First-principles data

1. nickel monoaluminide (NiAl) (R-3m), (11-20) surface, slab thickness = 6.8 Å: DFT (LDA) WF 4.41 eV [measured: NiAl (CsCl structure (B2), Pm-3m): work function 4.81 eV ((110) face, photoemission low-energy cutoff)]
2. PtSe3TeTi, I_Te in a sheet, 1 out of 6: DFT (r2SCAN) (remark: doubtful) WF 4.87 eV
3. CoFe4 (001) surface (I4/mmm), slab thickness = 7.0 Å: DFT-PBEsol WF 3.98 eV
4. HgNa, slab cut parallel to the (001) plane, thickness ~8 Å, Ga replacing the outermost Hg atoms: DFT (LDA) WF 3.46 eV
5. Pb2Pd (101) surface (I4/mcm), slab thickness = 11.1 Å: DFT-PBE WF 3.98 eV
6. HfN3NbTi (010) surface (Imm2), slab thickness = 8.7 Å: DFT-PBE WF 2.58 eV
7. TiTa2Si6 (C222), (001) surface, 19.8 Å film: WC WF 4.04 eV
8. CaCo4Si4Zr (010) surface (C2/m), slab thickness = 5.7 Å: DFT-PBE WF 4.18 eV
9. Ag2IInN2 (100) surface (I-4m2), slab thickness = 4.3 Å: DFT-PBEsol WF 4.81 eV
10. PtNiCuAl2 (P3m1), (11-20) surface, 4.1 Å film: DFT-PBEsol WF 4.64 eV
11. MoNi (100) surface (P4/nmm), slab thickness = 11.0 Å: DFT-PBEsol WF 4.17 eV
12. tungsten monophosphide (WP), slab cut parallel to the (100) plane, thickness ~11 Å, N replacing the outermost P atoms: revPBE WF 4.53 eV
13. Ge2PdRu (010) surface (Pmn21), slab thickness = 5.8 Å: DFT (r2SCAN) WF 4.86 eV
14. Cu3Au-type Au3Li (111) surface, slab thickness = 9.2 Å: r2SCAN+D3(BJ) WF 4.62 eV
15. PtRh (10-10) surface (R-3m), slab thickness = 3.9 Å: DFT-PBEsol WF 5.37 eV
16. rock-salt titanium(IV) carbide (001) surface (Fm-3m), slab thickness = 8.6 Å: DFT (r2SCAN) WF 4.43 eV [measured: work function 3.8 eV ((001) face, experiment quoted from Oshima et al.)]